Calculated properties

trigonal Zr2N2Te (space group P-3m1) by DFT-r2SCAN => modulus of rigidity 72.2 GPa, tensile modulus 185 GPa, Poisson's coefficient ν 0.28, crystallographic density D_x 6.69 g cm⁻³, B 140 GPa, universal anisotropic index 0.11
trigonal BaScPt2Ga2 intermetallic (space group P-3m1) by DFT-r2SCAN => modulus of rigidity 23.9 GPa, tensile modulus 65.5 GPa, Poisson's coefficient ν 0.37, crystallographic density D_x 8.99 g cm⁻³, B 80.1 GPa, universal anisotropic index 1.6
monoclinic ordered NiTe1.5Se0.5 (space group C2/m) by r²SCAN+rVV10 => modulus of rigidity 25.3 GPa, tensile modulus 65.8 GPa, Poisson's coefficient ν 0.30, crystallographic density D_x 7.44 g cm⁻³, B 46.8 GPa, universal anisotropic index 2.9
orthorhombic CaTi2O2(PO4)2 (space group Fdd2) by DFT-r2SCAN => modulus of rigidity 70.4 GPa, tensile modulus 177 GPa, Poisson's coefficient ν 0.26, crystallographic density D_x 3.48 g cm⁻³, B 118 GPa, universal anisotropic index 0.29
tetragonal Ca4LaPd5 intermetallic (space group P4/mmm) by DFT-r2SCAN => modulus of rigidity 24.1 GPa, tensile modulus 64.0 GPa, Poisson's coefficient ν 0.33, crystallographic density D_x 6.21 g cm⁻³, B 61.0 GPa, universal anisotropic index 0.05
monoclinic potassium dioxodithiomolybdate (space group C2/c) by r²SCAN+rVV10 => modulus of rigidity 9.6 GPa, tensile modulus 25.1 GPa, Poisson's coefficient ν 0.31, crystallographic density D_x 2.86 g cm⁻³, B 20.1 GPa, universal anisotropic index 1.5
tetragonal strontium rhodium zinc antimonide Sr2Rh4ZnSb3 (space group P-4m2) by DFT-r2SCAN => modulus of rigidity 28.4 GPa, tensile modulus 78.1 GPa, Poisson's coefficient ν 0.38, crystallographic density D_x 7.99 g cm⁻³, B 104 GPa, universal anisotropic index 0.87
tetragonal hafnium nickel boride HfNi2B2 (space group I4/mmm) by DFT-r2SCAN => modulus of rigidity 158 GPa, tensile modulus 392 GPa, Poisson's coefficient ν 0.24, crystallographic density D_x 10.4 g cm⁻³, B 254 GPa, universal anisotropic index 0.26
triclinic iron(III) vanadate (space group P-1) by r²SCAN+U+rVV10 => modulus of rigidity 49.9 GPa, tensile modulus 127 GPa, Poisson's coefficient ν 0.27, crystallographic density D_x 4.06 g cm⁻³, B 86.2 GPa, universal anisotropic index 0.62 [experimental value: FeVO4 (phase not stated): density = 3.65 g/cm³ (crystalline phase); FeVO4 (P2/c): bulk modulus = 174 GPa (high-pressure powder XRD)]
rhombohedral calcium nickel germanide Ca2NiGe (space group R3m) by r²SCAN+rVV10 => modulus of rigidity 14.5 GPa, tensile modulus 37.9 GPa, Poisson's coefficient ν 0.31, crystallographic density D_x 3.27 g cm⁻³, B 29.3 GPa, universal anisotropic index 3.6
tetragonal ZrP2Se6 (space group P4_2/m) by r²SCAN+rVV10 => modulus of rigidity 14.7 GPa, tensile modulus 36.8 GPa, Poisson's coefficient ν 0.26, crystallographic density D_x 4.29 g cm⁻³, B 22.1 GPa, universal anisotropic index 2.3
hexagonal thulium nickel boride TmNi4B (space group P6/mmm) by DFT-r2SCAN => modulus of rigidity 86.7 GPa, tensile modulus 224 GPa, Poisson's coefficient ν 0.29, crystallographic density D_x 9.66 g cm⁻³, B 181 GPa, universal anisotropic index 0.06
monoclinic strontium palladium tin oxide Sr2PdSnO6 (space group P2_1/c) by DFT-r2SCAN => modulus of rigidity 72.2 GPa, tensile modulus 188 GPa, Poisson's coefficient ν 0.30, crystallographic density D_x 6.46 g cm⁻³, B 159 GPa, universal anisotropic index 0.11
tetragonal Ni2PtGa intermetallic (space group P4/mmm) by DFT-r2SCAN => modulus of rigidity 91.3 GPa, tensile modulus 239 GPa, Poisson's coefficient ν 0.31, crystallographic density D_x 12.7 g cm⁻³, B 212 GPa, universal anisotropic index 0.60
orthorhombic lanthanum gold carbide La5Au2C2 (space group Pbam) by DFT-r2SCAN => modulus of rigidity 18.8 GPa, tensile modulus 50.2 GPa, Poisson's coefficient ν 0.33, crystallographic density D_x 7.79 g cm⁻³, B 49.2 GPa, universal anisotropic index 0.52
tetragonal barium platinum germanide BaPtGe3 (space group I4mm) by DFT-r2SCAN => modulus of rigidity 45.6 GPa, tensile modulus 116 GPa, Poisson's coefficient ν 0.27, crystallographic density D_x 8.44 g cm⁻³, B 84.1 GPa, universal anisotropic index 0.02